Computed values

DFT (r2SCAN) run on Sr2Ni4CuSb3 (P-4m2) finished: V/N = 19.5 Å³ per atom
HSE06@PBE run on CaPbSn₂O₆ (Pmm2, no. 25), external pressure of 6 GPa finished: computed minimum direct band gap = 4.588 eV
DFT (r2SCAN) run on Pb₄CaTe₅ (R-3m, no. 166) finished: reciprocal of the direction-averaged inverse hole effective mass = 0.163 mₑ
Stillinger-Weber (force field) run on beta-HgS (F-43m) finished: V/N = 25.1 Å³ per atom; vs measured: volume = 25.05 Å³/atom (diffraction)
PET-OMat-S (machine-learned potential) run on CaLa5S8 (I-4) finished: E_f = -2.18 eV atom⁻¹
DFT (PBEsol) run on zinc nitride (R-3c, no. 167) finished: average DOS within approximately ±0.2 eV of the Fermi level = 0.049 states/eV per atom, GH = 47.94 GPa, Young's modulus E in the Hill approximation = 130.2 GPa, c11 = 263.8 GPa, c12 = 122.3 GPa, c13 = 110.5 GPa
PET-MAD-S 1.6 (machine-learned potential) run on Nb₃FeCu (Fmmm, no. 69) finished: V/N = 15.9 Å³ per atom
SCAN run on Pt₂Al₃ (P-3m1, no. 164), [0001] axis strained uniaxially by +2.4% finished: average DOS within approximately ±0.2 eV of the Fermi level = 0.163 states/eV per atom
DFT (PBEsol) run on W₂Ru₇Pt (P3m1, no. 156) (remark: without LO-TO splitting) finished: maximum zone-center phonon frequency (no LO-TO splitting) = 263 cm^-1
PBEsol+DMFT run on MnRu3Al2 (P4/mmm) (remark: not the ground state) finished: max. long-lived d moment (PM state) = 2.583 Bohr magnetons, largest instantaneous d-shell magnetic moment = 2.996 Bohr magnetons
hybrid DFT (HSE06) run on Mn2Al2Si (P-3m1) (remark: doubtful; without LO-TO splitting) finished: maximum zone-center phonon frequency (no LO-TO splitting) = 351 cm^-1
DFT (PBEsol) run on InAl₃Sb₃As (P3m1, no. 156) finished: lowest optical-branch frequency at the BZ center (negative for an imaginary mode) = 30.08 cm^-1
DFT (PBEsol) run on Li2InGaSe2Te2 (C2) finished: me* = 0.21 mₑ
optPBE-vdW run on In₄AsSb₃ (Pc, no. 7) (remark: doubtful: it includes the strain energy of another functional's geometry) finished: relative energy E_rel (reference: I-42m ordering) = 1.709 meV atom⁻¹
DFT (PBEsol) run on RhCo₃Ag₃Cu (P-4m2, no. 115), (110) biaxial strain, ε = -2.25% finished: average DOS within approximately ±0.2 eV of the Fermi level = 1.081 states/eV per atom, spin polarization near the Fermi level = -69.10 %, largest on-site spin moment = 1.753 Bohr magnetons, average in-plane stress (tensile positive) = -6.015 GPa
DFT (r2SCAN) run on Hf3ZrO8 (P-4m2), -3% biaxial strain in the (001) plane finished: computed band gap = 5.12 eV
SevenNet-l3i5 (machine-learned potential) run on Mg₂YBiO₆ (R3, no. 146) finished: E_f = -2.27 eV atom⁻¹
DFT (LDA) run on β-berlinite (aluminum phosphate), (0001) biaxial strain, ε = -2% finished: computed minimum direct band gap = 5.483 eV
DFT (LDA) run on tin monosulfide (Pm-3m, no. 221) finished: V/N = 20.4 Å³ per atom; vs measured: SnS (Pnma): volume = 24.54 Å³/atom (diffraction)
rVV10 run on C₅H₅ClIN (P2₁/m, no. 11), -2.25% strain along [001], no Poisson relaxation finished: me* = 2.07 mₑ
DFT (PBEsol) run on Mg₄Zn₂S₃Te₃ (P3m1, no. 156) finished: lowest optical-branch frequency at the BZ center (negative for an imaginary mode) = 22.33 cm^-1
MACE-MPA-0 (machine-learned potential) run on Fe₄CuAl₅ (P4/mmm, no. 123) finished: lowest optical-branch frequency at the BZ center (negative for an imaginary mode) = 99.03 cm^-1
r2SCAN+SOC run on VSn (P2₁3, no. 198) finished: V/N = 17.7 Å³ per atom
hybrid DFT (HSE06) run on InAlTe₂ (Cm, no. 8) finished: computed minimum direct band gap = 1.036 eV